Formula & Symmetry & Case & measured & Theory & Remark & Result \\
\hline
CaZnSi2 & R-3m & - & - & PET-OMAD-S (machine-learned potential) & - & mean atomic volume 19 Å3/atom \\
LaZrAs & P4/nmm, no. 129 & - & - & r²SCAN & - & DOS near EF (about ±0.2 eV) 0.804 states/eV per atom; ħω_p (directional average) 2.543 eV; unscreened plasma energy in the basal plane 2.764 eV; intraband plasma frequency ωp (E ∥ c) 2.028 eV; direction-averaged ρλ 26.76 10⁻¹⁶ Ω m²; ρ0λ within the basal plane 23.90 10⁻¹⁶ Ω m² \\
Ag2PbBr4 & C2/m, no. 12 & - & - & HSE06 & doubtful: the cell is unstable against strain in DFT & incompressibility 10 GPa \\
ScPt2Zn3 & P6/mmm & - & - & HSE06 & - & DOS near EF (about ±0.2 eV) 0.499 states/eV per atom; GH 50.71 GPa; aggregate Young's modulus Y (VRH) 135.5 GPa; stiffness matrix element C11 193.1 GPa; stiffness matrix element C12 108.9 GPa; stiffness matrix element C13 90.89 GPa \\
LaZn2Al2 & I4/mmm, no. 139 & - & - & PET-OMat-S (machine-learned potential) & without LO-TO splitting & highest Γ-point phonon frequency 260 cm-1 \\
Hg3PbS3Te & Pmn21, no. 31 & - & - & PBEsol & - & formation energy per atom -0.2 eV atom⁻¹ \\
NiCu2Al & F-43m, no. 216 & - & - & HSE12s & - & DOS near EF (about ±0.2 eV) 0.288 states/eV per atom; average vF 11.46 10⁵ m/s; GH 40.75 GPa; aggregate Young's modulus Y (VRH) 111.7 GPa; stiffness matrix element C11 154.3 GPa; stiffness matrix element C12 139.1 GPa \\
Ba2SrCaTa2O9 & P-3m1, no. 164 & - & - & MACE-MPA-0+D3(BJ) (machine-learned potential) & - & incompressibility 128 GPa \\
Y2MnFe3Al4C2 & Fmmm, no. 69 & - & - & HSE06 & - & DOS near EF (about ±0.4 eV) 0.318 states/eV per atom \\
BaPdCdGa & R3m, no. 160 & +1% uniaxial deformation along [0001] & - & PET-OMAD-S (machine-learned potential) & - & lowest ω_opt(Γ) (< 0 if imaginary) 61.86 cm-1 \\
Ti2WAl3 & P-3m1 & - & - & PET-OMAD-S (machine-learned potential) & - & lowest ω_opt(Γ) (< 0 if imaginary) 136.8 cm-1 \\
NbW3 & Immm & at 8 GPa & - & HSE06 & - & mean atomic volume 16 Å3/atom \\
LiIBr2 & P63/mmc, no. 194 & - & - & HSE06 & - & mean atomic volume 32 Å3/atom \\
CuAg3 & Pm-3m, no. 221 & constrained to the PdAg3 lattice & - & PBEsol & - & electron-phonon resistivity at 300 K 3 μΩ·cm \\
ZnIn2SnO6 & R-3, no. 148 & - & - & vdW-DF & - & electron effective mass m* 0.19 m0 \\
3R-WS2 & R3m, no. 160 & -2.4% uniaxial deformation along [1-100] & unstrained WS2 (P63/mmc): highest zone-centre phonon 438.3 cm⁻¹ (powder, 300 K, infrared reflectance) & r²SCAN+D3(BJ) & without LO-TO splitting & highest Γ-point phonon frequency 444 cm-1 \\